DFT results

tetragonal ZrO2, (1 0 0) surface plane, 7.2 Å thick film / DFT (LDA) / computed E_gap: 3.39 eV; vs experiment: bulk ZrO2 (tetragonal, P42/nmc): band gap 5.78 eV (direct)
ZnWO4 in P2/c / MACE-MPA-0 (machine-learned potential) / volume per atom: 11.6 Å3/atom; vs experiment: volume 11.07 Å³/atom (293 K, diffraction)
theta-Al2O3, (1 0 0) surface plane, 5.8 Å thick film / HSE06@PBE / ionisation energy: 8.37 eV
VTiTaC3 in I4mm, (1 1 0) surface plane, 6.5 Å thick film / PET-OMAD-S (machine-learned potential) / E_surf: 1.67 J/m^2
HfWN2 in P-6m2, (11-20) surface, 7.3 Å film / DFT-PBEsol / average nearest-neighbour interatomic distance: 2.107 Å / extent of the slab's atomic coordinates along the surface normal: 5.978 Å / minimum atomic pair distance r_min: 1.998 Å
ZrSnGeSiO8 in Pm / DFT-PBEsol / bulk modulus K: 223 GPa
MoReS4 in Pm, two-dimensional structure, 2-layer-thick film / vdW-DF-cx / vacuum work function: 4.43 eV
Hg2SeTe in P3m1, (11-20) surface, 4.6 Å film / DFT-PBE / E_surf: 0.05 J/m^2
AlGa in P4/mmm / DFT-PBE / mean density of states in a window of roughly ±0.4 eV centred on EF: 0.400 states/eV per atom
Al2AsP in P3m1, (11-20) surface, 5.9 Å film / HSE06@PBE / ionisation energy: 6.00 eV
PbSnSeTe in R3m, (11-20) surface plane, 6.6 Å thick film / DFT-PBEsol / E_vac − E_CBM: 4.09 eV
CaIn2O4 in I4_1/amd, silver at the calcium position (Ag_Ca), 1/4 substitution / DFT-PBEsol / cell parameter a: 6.556 Å / unit-cell edge length c: 9.244 Å / mean dopant–neighbour distance over the 4 closest atoms: 2.211 Å / relative variation of the volume per atom: -0.529 %
NbWS2Se2 in P-6m2, neutral vacancy on the selenium sublattice (V_Se), 24-atom supercell / DFT-PBE / mean density of states in a window of roughly ±0.4 eV centred on EF: 0.305 states/eV per atom
TiRuO4 in Cmmm / DFT-PBE / magnetic moment: 0.22 Bohr magnetons per atom
Si2CGe in R3m, neutral Si-on-C antisite (next to 3 Ge and 1 Si), 32-atom cell / GFN1-xTB (tight binding) / mean density of states in a window of roughly ±0.4 eV centred on EF: 0.172 states/eV per atom
GeBiSbTe4 in R3m, two-dimensional structure, 1-layer-thick film / rev-vdW-DF2 (remark: doubtful) / E_vac − E_CBM: 4.99 eV
Hf5Zr2N7 in R-3m / DFT (r2SCAN) / formation energy: -2.00 eV per atom
LaPtIn in P-62m / PET-MAD-S 1.6 (machine-learned potential) / volume per atom: 23.9 Å3/atom
Nb in Im-3m, (111) surface, 7.6 Å film / rev-vdW-DF2 / mean density of states in a window of roughly ±0.2 eV centred on EF: 1.105 states/eV per atom
Al2CS in R3m / HSE06@PBE / computed lowest direct band-gap energy E_dir: 2.728 eV
Ba3P in P-31m / DFT (r2SCAN) / cell parameter a: 8.202 Å / unit-cell edge length c: 8.103 Å
zinc-blende ZnS in F-43m / PET-OMat-S (machine-learned potential) / volume per atom: 20.2 Å3/atom; vs experiment: volume 19.78 Å³/atom (diffraction)
beta-SiC / SCAN / computed largest spacing between adjacent energy levels near the Fermi level: 1.714 eV / computed energy of the lowest unoccupied state relative to the highest occupied state: 1.714 eV; vs experiment: band gap 2.3 eV (3C, indirect)
MgCd2Te3 in P3m1, (11-20) surface plane, 4.7 Å thick film / r²SCAN+D4 (remark: doubtful: it includes the strain energy of another functional's geometry) / E_surf: 0.32 J/m^2
Ge5Si in Imm2, (0 1 0) surface plane, d_slab = 6.0 Å, hydrogen termination / DFT-PBE / computed E_gap: 1.33 eV
ZrTiSn2Se8 in P2/m, two-dimensional structure, 2-layer-thick film / PBE+D3(BJ) / average nearest-neighbour interatomic distance: 2.640 Å / thickness excluding van der Waals radii: 9.454 Å / mean interlayer distance: 6.049 Å
CdP2 in Pna2_1, neutral vacancy on the cadmium sublattice (V_Cd), P-rich environment, 24 atoms per supercell / SCAN (remark: doubtful: it includes the strain energy of another functional's geometry) / E_f: 2.46 eV
Al4GeO8 in C2/m / DFT-PBEsol / computed lowest direct band-gap energy E_dir: 3.939 eV
ScAlB2N4 in Pm / DFT-PBE (remark: doubtful: it includes the strain energy of another functional's geometry) / formation energy: -0.98 eV per atom
BiSbTe3 in C2/m, sheet, 2 layers / PET-OMat-S+D3(BJ) (machine-learned potential) / cleavage energy Ecl: 0.39 J/m^2
WSSe in R3m, two-dimensional structure, 2-layer-thick film / PBE+D3(BJ) (remark: doubtful) / E_vac − E_CBM: 3.26 eV
BAs in P6_3/mmc, two-dimensional structure, 3-layer-thick film / DFT (r2SCAN) / ionisation energy: 5.18 eV